Computed values

When a neutral O self-interstitial (O<sub>i</sub>) in AgRuO<sub>3</sub> (space group Pmmm, orthorhombic) (supercell of 30 atoms) is calculated with hybrid DFT (HSE06), the electronic DOS in a window of about ±0.4 eV centered on the Fermi energy is 0.279 states/eV per atom.
We ran HSE03 on Ni<sub>2</sub>Si(10-10) (space group P-62m, hexagonal) (film 11.1 angstroms in thickness) (remark: doubtful: it includes the strain energy of another functional's geometry) and found that its surface formation energy is 2.25 J m⁻².
We ran r2SCAN+SOC on In substituting for Zn (In<sub>Zn</sub>) (8-fold site) in SnGa<sub>4</sub>Zn<sub>3</sub>Ca<sub>2</sub> (space group C222, orthorhombic) (1 of 9 replaced) and found that its electronic DOS in a window of about ±0.4 eV centered on the Fermi energy is 0.234 states/eV per atom.
We ran PBEsol+DMFT on Zn substituting for Fe (site 2 of 2) in Fe4Ir7Ni (space group P-3m1) (25% Zn) and found that its max. long-lived d moment (PM state) is 1.638 μB and its maximum instantaneous local moment of a d shell is 2.327 μB.
When a nanosheet of SbBO<sub>3</sub> (space group P-1, triclinic) (4-layer slab) is calculated with rVV10, the E<sub>vac</sub> − E<sub>VBM</sub> is 5.86 eV.
When W substituting for Ta (W<sub>Ta</sub>) in TaK<sub>3</sub>Se<sub>2</sub>Po<sub>2</sub> (space group Fmm2, orthorhombic) (1 of 4 replaced) is calculated with vdW-DF-cx, the total spin moment m<sub>s</sub> of the cell is 1 μB and the highest spin moment of any atom is 0.662 μB.
When beta-Ga2Se3 (space group Cc) is calculated with DFT (r2SCAN), the a-axis length is 6.721 Å, the lattice parameter b is 11.82 Å and the cell parameter along the c axis is 6.691 Å. In the lab, it shows a = 6.66 Å (diffraction structure determination, on the paper's own axes).
We ran DFT (r2SCAN) on CuNbSe<sub>2</sub> (space group P6<sub>3</sub>mc, hexagonal) and found that its electronic DOS in a window of about ±0.4 eV centered on the Fermi energy is 0.088 states/eV per atom.